Ti₂Pt₃Se₁₀ (P3̄m1), neutral vacant Se site (VSe) (site 1 of 5), 45-atom cell, chemical potentials of the pure elements by DFT (LDA) (remark: doubtful: it includes the strain energy of another functional's geometry) → formation energy 2.3 eV
YAlN2 (P3m1), (11-20) surface, 6.9 Å film by DFT (PBEsol) → mean distance to the nearest neighbour 1.930 Å, distance between the film's outermost nuclei 5.620 Å, shortest distance between two atoms 1.817 Å
HfZrO4 (I41/a), (110) surface, 5.4 Å film by HSE06@PBE → calculated smallest direct gap 4.760 eV
HfZrTi₂Ge₂Si₆ (C2) by PET-OMat-S (machine-learned potential) → shear modulus (Hill average) 87.30 GPa, Young's modulus (Hill average) 212.2 GPa, highest zone-centre vibration of the computed cell 373.1 cm⁻¹, energy of mixing from HfTiGeSi3 and ZrTiGeSi3 in the C2 structure -0.218 meV/atom, Poisson's ratio (Hill average) 0.215, longitudinal speed of sound in a polycrystal 6.374 km/s
rocksalt yttrium monoxide(001) surface, thickness t = 9.6 Å by SevenNet-0 (machine-learned potential) → surface energy 0.6 J/m²
VCoPd₃Ni₃ (P4̄m2) by vdW-DF-cx (remark: doubtful) → magnetic moment 0.4 μB per atom
ordered Sn₀.₂Ge₀.₈Te (R3m), I dopant on a Te site (ITe) (site 4 of 5), x_I = 6.67% by rev-vdW-DF2 → lattice constant a 4.257 Å, lattice constant c 54.77 Å, mean distance from the doped site to its 6 nearest neighbours 3.246 Å, change in volume per atom -0.062 %
Ru (ruthenium), (111) slab, thickness ~11 Å, Cu replacing the outermost Ru atoms by DFT (PBE) → work function 4.7 eV
trigonal tellurium (P3₂21), neutral interstitial Te (Teᵢ), 27 atoms per supercell by PBE+D3(BJ) → largest shift of a host atom 0.987 Å
GeSiO4 (C2221) by PBE+D3(BJ) → calculated band gap 4.3 eV
ordered Al₀.₅Ga₀.₅F₃ (R3̄), neutral interstitial Ga (Gaᵢ), 32 atoms per supercell by WC (remark: doubtful) → net spin moment of the cell 0.008 μB, largest spin moment on one atom 0.000 μB
HfTiGe₂Si₂(100) surface (C2), thickness t = 6.6 Å by DFT (PBE) → surface energy 1.5 J/m²
Ti₃IrSi₄ (Pmc2₁), neutral vacant Si site (VSi) (site 1 of 4), 32 atoms per supercell by DFT (LDA) → density of states within about 0.4 eV of the Fermi level 0.601 states/eV per atom
B2 CoFe by WC → volume 11 Å³ per atom; vs experiment: volume 11.66 Å³/atom (diffraction)
ZrTiSnSe6, I substituting for Se (next to 2 Sn and 1 Ti) in a sheet, 8.33% I by DFT (PBEsol) → height between the outermost atoms 3.555 Å, mean distance from the doped site to its 3 nearest neighbours 3.008 Å, change in area per atom 1.457 %
B1 lead telluride(001) surface, thickness t = 19.7 Å by PBE+SOC → ionization energy 4.6 eV; vs experiment: PbTe (Fm-3m): ionisation energy 5 eV (photoemission threshold)
TaNb₂C₃ (P3̄m1), neutral Ta-on-Nb antisite (TaNb), 24 atoms per supercell by DFT (PBE) → density of states within about 0.4 eV of the Fermi level 0.342 states/eV per atom
TaZrS₄ (P2/m) by PBE+rVV10L → density of states within about 0.4 eV of the Fermi level 0.375 states/eV per atom
ordered Hf₀.₂₅Ti₁.₇₅N (Amm2), P dopant on a N site (PN) (site 1 of 3), on 1 of 8 sublattice sites by DFT (PBEsol) → substitution energy 2.7 eV
GaAlO₃(112̄0) surface (R3̄), thickness t = 7.4 Å by DFT (r2SCAN) → ionization energy 7.3 eV
HfPtS₂Se₂ (Pm), neutral vacant Hf site (VHf), 24 atoms per supercell by mBJ → calculated widest gap near the Fermi level 0.667 eV, calculated gap between filled and empty levels 0.000 eV
anti-CdI2-type dititanium oxide(101̄0) surface (P3̄m1), thickness t = 12.9 Å by optB86b-vdW → calculated band gap 0.0 eV
MoSTe (P3m1), neutral vacant Mo site (VMo) (site 2 of 4), 36 atoms per supercell by rev-vdW-DF2 → mean outward shift of the defect site's first shell of neighbours -0.006 Å, largest shift of a host atom 0.193 Å
GaSc₃O₆ (R3̄), Zr dopant on a Sc site (ZrSc) (site 1 of 2), on 1 of 12 sublattice sites by r2SCAN+rVV10 (remark: doubtful: it includes the strain energy of another functional's geometry) → substitution energy 2.2 eV
Ta₆NbSbN₈O₈ (P1) by DFT (PBE) → volume 14 Å³ per atom
K₂MoCl₆ (potassium hexachloromolybdate(IV)) (Fm3̄m), (111)-oriented surface, thickness t = 11.2 Å by PET-OMat-S (machine-learned potential) → surface energy 0.0 J/m²
2H-silicon carbide(101̄0) surface (P6₃mc), H-passivated thin film, t = 13.4 Å by DFT (r2SCAN) → distance between the film's outermost nuclei other than H 11.49 Å, shortest distance between two atoms other than H 1.869 Å
MgCd2Se3 (P21) by hybrid DFT (HSE06) → calculated widest gap near the Fermi level 2.197 eV, calculated gap between filled and empty levels 2.197 eV
Fe (iron) (Fm3̄m), (111)-oriented surface, thickness t = 21.6 Å by DFT (r2SCAN) (remark: doubtful) → work function 5.2 eV; vs experiment: Fe (Im-3m): work function 4.3 eV (single crystal, (111) face)
β-magnesium chloride (P3̄m1), 2D sheet, 4 monolayers by rev-vdW-DF2 → calculated smallest direct gap 5.564 eV; vs experiment: bulk MgCl2 (R-3m): band gap 9.2 eV
Zn₃Ti₂Ge₃ (C2/m), Ga dopant on a Zn site (GaZn) (next to 2 Ge, 4 Ti and 6 Zn), x_Ga = 16.7% by DFT (PBEsol) → lattice constant a 9.423 Å, lattice constant b 3.721 Å, lattice constant c 7.451 Å, mean distance from the doped site to its 12 nearest neighbours 2.785 Å, change in volume per atom 0.062 %
Na₆ZnGa₂ (C2/m) by DFT (PBEsol) → formation energy 0.0 eV per atom